Calculated properties

Crystal & Symmetry & experimental value & Functional & Result \\
\hline
Ra$_{2}$MgAs$_{2}$ & Ibam, no. 72 & - & r2SCAN+rVV10 shifted to the HSE06 gap & refractive index n$_{a}$ at 589 nm 3.35; b-axis refractive index at 589 nm 3.46; refractive index for 589 nm light polarised parallel to the c-axis 3.59 \\
RbIF6 & R-3 & - & r2SCAN shifted to the HSE06 gap & ordinary refractive index at 589 nm 1.69; refractive index for 589 nm light polarised parallel to the c-axis 1.70 \\
Rb$_{2}$(N$_{3}$)Br & P4/mbm, no. 127 & - & r2SCAN+rVV10 shifted to the HSE06 gap & ordinary refractive index at 589 nm 1.83; refractive index for 589 nm light polarised parallel to the c-axis 1.60 \\
Sr$_{2}$AcBiO$_{6}$ & P2$_{1}$/c, no. 14 & - & r2SCAN shifted to the HSE06 gap & refractive index at 589 nm nearly normal to the ab plane 2.02; index of refraction at 589 nm along a principal axis tilted 4° from a 2.05; b-axis refractive index at 589 nm 2.06 \\
BaPbBr$_{2}$F$_{2}$ & P4mm, no. 99 & - & r2SCAN shifted to the HSE06 gap with spin–orbit coupling & ordinary refractive index at 589 nm 2.11; refractive index for 589 nm light polarised parallel to the c-axis 2.02 \\
PrNpO4 & R-3m & - & r2SCAN shifted to the HSE06 gap & ordinary refractive index at 589 nm 2.41; refractive index for 589 nm light polarised parallel to the c-axis 2.34 \\
C$_{12}$H$_{14}$CdCl$_{2}$N$_{2}$ & P2$_{1}$/c, no. 14 & - & r2SCAN+rVV10 shifted to the HSE06 gap & index of refraction at 589 nm along a principal axis tilted 27° from a 1.61; b-axis refractive index at 589 nm 1.87; refractive index n for 589 nm light polarised at 26° to the c axis 1.90 \\
Rb$_{2}$NaMg$_{2}$H$_{7}$ & I4/mmm, no. 139 & - & r2SCAN shifted to the HSE06 gap & ordinary refractive index at 589 nm 1.80; refractive index for 589 nm light polarised parallel to the c-axis 1.79 \\
Ba$_{2}$(CN$_{2}$)Cl$_{2}$ & C2/m, no. 12 & - & r2SCAN+rVV10 shifted to the HSE06 gap & b-axis refractive index at 589 nm 1.71; refractive index n for 589 nm light polarised at 25° to the c axis 1.71; index of refraction at 589 nm along a principal axis tilted 17° from a 1.95 \\
Tl2SrBe2F8 & C2 & - & r2SCAN+rVV10 shifted to the HSE06 gap & refractive index at 589 nm normal to the ab plane 1.68; refractive index n$_{a}$ at 589 nm 1.71; b-axis refractive index at 589 nm 1.72 \\
NH$_{6}$PO$_{4}$ & I$\bar{4}$2d, no. 122 & refractive index 1.52 (ADP, single crystal, at 630 nm, in the basal plane), refractive index 1.48 (powder, at 589 nm, along c, grain immersion in white light) & r2SCAN shifted to the HSE06 gap & ordinary refractive index at 589 nm 1.55; refractive index for 589 nm light polarised parallel to the c-axis 1.48 \\
ErFeO$_{3}$ & Pnma, no. 62 & - & r2SCAN+U shifted to the HSE06 gap & refractive index n$_{a}$ at 589 nm 2.28; b-axis refractive index at 589 nm 2.22; refractive index for 589 nm light polarised parallel to the c-axis 2.25 \\
BaCoOS & Cmcm, no. 63 & - & r2SCAN shifted to the HSE06 gap & refractive index n$_{a}$ at 589 nm 2.40; b-axis refractive index at 589 nm 2.30; refractive index for 589 nm light polarised parallel to the c-axis 2.27 \\
NiCr$_{2}$O$_{4}$ & Ima2, no. 46 & - & r2SCAN+U shifted to the HSE06 gap & refractive index n$_{a}$ at 589 nm 2.21; b-axis refractive index at 589 nm 2.18; refractive index for 589 nm light polarised parallel to the c-axis 2.19 \\
Tl2SnF6 & P-3m1 & - & r2SCAN shifted to the HSE06 gap & ordinary refractive index at 589 nm 1.76; refractive index for 589 nm light polarised parallel to the c-axis 1.74 \\
RbNp$_{2}$Br$_{7}$ & Cmmm, no. 65 & - & r2SCAN+rVV10 shifted to the HSE06 gap & refractive index n$_{a}$ at 589 nm 1.88; b-axis refractive index at 589 nm 1.87; refractive index for 589 nm light polarised parallel to the c-axis 1.88 \\
CsScGeCl$_{6}$ & P312, no. 149 & - & r2SCAN+rVV10 shifted to the HSE06 gap & ordinary refractive index at 589 nm 1.86; refractive index for 589 nm light polarised parallel to the c-axis 1.79 \\
Tl6UO12 & R-3 & - & r2SCAN shifted to the HSE06 gap & ordinary refractive index at 589 nm 2.62; refractive index for 589 nm light polarised parallel to the c-axis 2.48 \\
SrGaWO5 & C2/c & - & r2SCAN+U shifted to the HSE06 gap & refractive index n for 589 nm light polarised at 3° to the c axis 1.32; b-axis refractive index at 589 nm 2.07; principal refractive index at 589 nm (axis close to the bc-plane normal) 2.12 \\
KNa$_{2}$GaI$_{4}$ & P2/m, no. 10 & - & r2SCAN+rVV10 shifted to the HSE06 gap & index of refraction at 589 nm along a principal axis tilted 6° from a 2.08; b-axis refractive index at 589 nm 2.09; refractive index at 589 nm nearly normal to the ab plane 2.12 \\
ZnUO$_{4}$ & Cmmm, no. 65 & - & r2SCAN shifted to the HSE06 gap with spin–orbit coupling & refractive index n$_{a}$ at 589 nm 2.29; b-axis refractive index at 589 nm 2.07; refractive index for 589 nm light polarised parallel to the c-axis 2.34 \\
Fr$_{2}$H$_{2}$Po & C2/c, no. 15 & - & r2SCAN+rVV10 shifted to the HSE06 gap & refractive index n for 589 nm light polarised at 23° to the c axis 2.25; b-axis refractive index at 589 nm 2.28; index of refraction at 589 nm along a principal axis tilted 43° from a 2.28 \\
CaZnIrO$_{5}$ & C2/c, no. 15 & - & r2SCAN shifted to the HSE06 gap & b-axis refractive index at 589 nm 3.35; refractive index at 589 nm nearly normal to the ab plane 3.95; index of refraction at 589 nm along a principal axis tilted 3° from a 4.04 \\
MnV$_{3}$O$_{9}$ & C2/c, no. 15 & - & r2SCAN+U shifted to the HSE06 gap & b-axis refractive index at 589 nm 2.19; refractive index at 589 nm nearly normal to the ab plane 2.19; index of refraction at 589 nm along a principal axis tilted 7° from a 2.23 \\